Simulation summary

Be3Zn3SSe5 (P3m1) | PET-OMAD-S (machine-learned potential) | elastic stiffness constant C44 32.22 GPa | Poisson's ratio (Voigt–Reuss–Hill average) 0.275 | longitudinal wave velocity of the polycrystalline aggregate 5.073 km/s | polycrystalline shear wave velocity 2.826 km/s | Θ_D (elastic) 350.4 K
TaSiC2 (P6_3mc) | SevenNet-0 (machine-learned potential) | elastic stiffness constant C44 54.84 GPa | Poisson's ratio (Voigt–Reuss–Hill average) 0.340 | longitudinal wave velocity of the polycrystalline aggregate 6.085 km/s | polycrystalline shear wave velocity 2.998 km/s | Θ_D (elastic) 434.9 K
RbO3 (I4/mcm) | SevenNet-l3i5 (machine-learned potential) | elastic stiffness constant C44 5.75 GPa | Poisson's ratio (Voigt–Reuss–Hill average) 0.284 | longitudinal wave velocity of the polycrystalline aggregate 2.882 km/s | polycrystalline shear wave velocity 1.584 km/s | Θ_D (elastic) 193.7 K
InGaAl2O6 (R3) | MACE-MPA-0 (machine-learned potential) | elastic stiffness constant C44 82.21 GPa | Poisson's ratio (Voigt–Reuss–Hill average) 0.291 | longitudinal wave velocity of the polycrystalline aggregate 7.629 km/s | polycrystalline shear wave velocity 4.142 km/s | Θ_D (elastic) 637.6 K
Pb3C2Ge (P3m1) | PET-OMat-S (machine-learned potential) | elastic stiffness constant C44 18.79 GPa | Poisson's ratio (Voigt–Reuss–Hill average) 0.343 | longitudinal wave velocity of the polycrystalline aggregate 3.037 km/s | polycrystalline shear wave velocity 1.486 km/s | Θ_D (elastic) 173.6 K
4H-Ge | DFT-PBE | elastic stiffness constant C44 36.38 GPa
InScN2 (R3m) | PET-OMat-S (machine-learned potential) | elastic stiffness constant C44 37.01 GPa | Poisson's ratio (Voigt–Reuss–Hill average) 0.333 | longitudinal wave velocity of the polycrystalline aggregate 6.129 km/s | polycrystalline shear wave velocity 3.064 km/s | Θ_D (elastic) 411.7 K
Li (Im-3m) | DFT-PBE | elastic stiffness constant C44 11.36 GPa | Poisson's ratio (Voigt–Reuss–Hill average) 0.358; vs lab value: C44 = 8.8 GPa (A2, single crystal, 298 K, adiabatic), Poisson's ratio = 0.381 (acoustic pulse-echo)
MnZnC2O6 (R-3) | MACE-MPA-0 (machine-learned potential) | elastic stiffness constant C44 33.86 GPa | Poisson's ratio (Voigt–Reuss–Hill average) 0.323 | longitudinal wave velocity of the polycrystalline aggregate 6.576 km/s | polycrystalline shear wave velocity 3.366 km/s | Θ_D (elastic) 513.6 K
ScIn2GaO6 (R3) | MACE-MPA-0 (machine-learned potential) | elastic stiffness constant C44 63.58 GPa | Poisson's ratio (Voigt–Reuss–Hill average) 0.315 | longitudinal wave velocity of the polycrystalline aggregate 6.411 km/s | polycrystalline shear wave velocity 3.333 km/s | Θ_D (elastic) 484.0 K
fcc In | DFT-PBE | elastic stiffness constant C44 8.03 GPa | Poisson's ratio (Voigt–Reuss–Hill average) 0.458; vs lab value: In (tetragonal): Poisson's ratio = 0.45 (polycrystal, derived from measured elastic moduli)
Nb3V3GaGe (R3) | PET-OMAD-S (machine-learned potential) | elastic stiffness constant C44 63.66 GPa | Poisson's ratio (Voigt–Reuss–Hill average) 0.340 | longitudinal wave velocity of the polycrystalline aggregate 5.399 km/s | polycrystalline shear wave velocity 2.657 km/s | Θ_D (elastic) 360.7 K